cubic HfCo$_{2}$ (No. 227)
functional: DFT-LDA
remark: without LO-TO splitting
highest-frequency Γ mode without LO–TO splitting: 339 cm-1

hexagonal SrLiSn (No. 194)
functional: MACE-MPA-0 (machine-learned potential)
remark: without LO-TO splitting
highest-frequency Γ mode without LO–TO splitting: 279 cm-1

CsNaCl2 (R-3m)
functional: PET-OMAD-S (machine-learned potential)
remark: without LO-TO splitting
highest-frequency Γ mode without LO–TO splitting: 158 cm-1

cuprite (red copper oxide)
functional: DFT (PBEsol)
remark: without LO-TO splitting
highest-frequency Γ mode without LO–TO splitting: 664 cm-1
experiment: highest zone-centre phonon = 605 cm⁻¹ (cuprite, single crystal, infrared reflectance with Kramers-Kronig transformation)